First-principles data

[PBE+D3] delafossite copper(I) chromite: spin moment at the Cr site = 2.29 μ_B [experiment: ordered moment = 2.8 μB (single crystal, for Cr, 5 K, neutron diffraction)]